Calculated properties

| Formula | Symmetry | Theory | Remark | Computed band-gap energy [eV] | experiment |
|---|---|---|---|---|---|
| orthorhombic MgB$_{12}$C$_{2}$ | Imma | HSE06 | - | 2.9 | - |
| tetragonal Pd$_{2}$DyP$_{2}$ | I4/mmm | r²SCAN | 4f levels left out | 0.0 | - |
| Nb3SeS3 | P21/m | r²SCAN | - | 0.0 | - |
| tetragonal Bi$_{2}$Ca$_{2}$Sr$_{2}$O | I4/mmm | HSE06 | - | 1.3 | - |
| CuHgInTe3 | I-42d | r²SCAN | - | 0.1 | - |
| monoclinic Nd$_{3}$TlTe$_{2}$ | C2/m | HSE06 | 4f levels left out | 0.0 | - |
| tetragonal Al$_{2}$CS | I$\bar{4}$2d | HSEsol | - | 2.4 | - |
| PbMg24Zn7Te32 | P-43m | HSEsol | - | 1.9 | - |
| monoclinic Ta$_{15}$Li$_{16}$PO$_{48}$ | Cm | r2SCANh | - | 3.6 | - |
| orthorhombic VCrMgO$_{4}$ | Imma | r2SCAN+U | - | 1.2 | - |
| orthorhombic FeBiBa$_{2}$S$_{5}$ | Pnma | HSE06 | - | 2.2 | band gap 1.28 eV (orthorhombic Pnma, powder, UV-vis-NIR absorption) |
| half-Heusler YAuSn | F-43m | HSE06 | - | 0.2 | - |
| trigonal Ga$_{2}$Mg$_{2}$SeS$_{4}$ | P$\bar{3}$m1 | DD-RSH-CAM with spin-orbit coupling | - | 1.7 | - |
| hexagonal WN$_{2}$ | P6$_{4}$22 | evGW0 | - | 1.7 | - |
| orthorhombic BaGeN$_{2}$ | Pbca | HSE06 | - | 3.8 | - |
| perovskite RhScO$_{3}$ | - | r²SCAN | - | 1.4 | - |